| crystal | space group | observed | functional | remark | magnetic moment [μB/atom] |
|---|---|---|---|---|---|
| Pd3Sb2S6 | P-3m1 | - | vdW-DF3-opt2 | - | 0.00 |
| rhombohedral InAgS2 | No. 166 | - | r²SCANh | - | 0.00 |
| monoclinic V3BC2 | No. 5 | - | r²SCAN | - | 0.00 |
| Heusler TiCo2Si | - | saturation moment per atom = 0.49 μB (L2_1 Heusler, 5 K, SQUID magnetometry) | r²SCAN | - | 0.50 |
| Ti2Mn3Sb | P-3m1 | - | r²SCAN | - | 0.98 |
| LiBeN | F-43m | - | r²SCAN | - | 0.00 |
| triclinic Ta6ScGe | No. 2 | - | r²SCAN | - | 0.00 |
| VWO4 | Pbcn | - | r²SCAN | the magnetic order is undecided | 0.00 |